Calculated properties

TiZn3Ga2 (P4/mmm) was studied in r²SCAN, where its formation energy equals -0.26 eV per atom. Within r²SCAN, Li2Mn2OSe2 (I4/mmm) is found to have a formation energy of -1.39 eV per atom. double perovskite Rb2LiYBr6 was studied in HSE06, where its calculated band gap equals 5.31 eV. KTaS5 (#20) was studied in r2SCAN+rVV10, where its net magnetic moment equals 0.00 μB per atom. Within r²SCAN, CeGdNi4 (#216) is found to have a largest atomic moment of 7.11 μB, a magnetisation of 0.98 T, a size of the spin polarisation at Fermi level of 65 % and a lead of parallel spins over the best other order of 6 meV per magnetic atom. Within r²SCAN, Mg2Ni4GaSn (P4/mmm) is found to have a formation energy of -0.26 eV per atom. NiI2 (Pnnm) was studied in r2SCAN+rVV10, where its density equals 6.13 g/cm³, its energy above competing phases equals 88 meV/atom and its cohesive energy equals 2.86 eV/atom. Experiment gives NiI2 (R-3m) a cohesive energy of 2.48 eV per atom (heats of formation). Experiment gives NiI2 (hexagonal, R-3m) a density of 5.83 g/cm³. ScCrTi2O6 (#1) was studied in r2SCAN+U, where its net magnetic moment equals 0.00 μB per atom. Within r²SCAN, manganese molybdate (#88) is found to have a volume of 11.3 Å³ per atom. As measured, MnMoO4 (C2/m) has a volume of 14.23 Å³/atom (diffraction). Within DD-RSH-CAM with spin-orbit coupling, K2AgAs (#63) is found to have a calculated excess of the least direct gap over the band gap by DD-RSH-CAM of 0.16 eV. Within r²SCAN, Sr2TiReO6 (#225) is found to have a volume of 12.2 Å³ per atom. Within PBE, Gd2ScCu (#139) is found to have a volume of 24.6 Å³ per atom. Within r²SCAN, ThRu3Si2 (P6/mmm) is found to have a volume of 16.4 Å³ per atom. MoBAs2O9 (#103) was studied in r2SCAN+U, where its formation energy equals -1.80 eV per atom. Within PBE, Rb2MoCl6 (#225) is found to have a net magnetic moment of 0.22 μB per atom. Within PBE, TiMoN2 (#166) is found to have a volume of 9.8 Å³ per atom.